tetragonal BeP2O4F4 in I-42d, #122 by r²SCAN+rVV10 -> density 1.27 g/cm^3, energy above the convex hull of competing phases 2 meV atom⁻¹, cohesive energy E_c 5.09 eV per atom
orthorhombic HgTl2O2F4 in Ccce, #68 by GGA-PBE -> density 8.93 g/cm^3, energy above the convex hull of competing phases 36 meV atom⁻¹, cohesive energy E_c 2.90 eV per atom, Fermi-level density of states 0.08 per eV per atom
orthorhombic Tl11Cd2Rb5 in Amm2, #38 by r²SCAN+rVV10 -> net spin moment 0.00 μ_B/atom
tetragonal BaP2O6 in I-42d, #122 by r²SCAN -> density 3.77 g/cm^3, energy above the convex hull of competing phases 47 meV atom⁻¹, cohesive energy E_c 5.56 eV per atom; vs expt.: BaP2O6 (amorphous): density 3.66 g/cm³ (melt-quenched glass)
alpha-Al2O3 in R-3c, #167, gap: HSE06 by the Bethe-Salpeter equation (on r²SCAN's bands) -> E_b^BSE (lowest singlet exciton) 0.510 eV, energy separation from S_1 to the first bright excitonic state 0.000 meV, total oscillator strength of the first bright excitonic transition 2.18 per nm³, polarization-maximized oscillator strength of the lowest bright excitonic transition 6.5 per nm³; vs expt.: exciton binding 0.13 eV (from a model of the critical points, by vacuum ultraviolet spectroscopy)
orthorhombic InCaI3 in Cmcm, #63 by r²SCAN+rVV10 -> density 4.59 g/cm^3, energy above the convex hull of competing phases 15 meV atom⁻¹, cohesive energy E_c 3.15 eV per atom
monoclinic Ti3La2Tl2O10 in C2/m, #12 by r²SCAN -> net spin moment 0.00 μ_B/atom
trigonal Cd2CaAs2 in P-3m1, #164 by r²SCAN+rVV10 -> net spin moment 0.00 μ_B/atom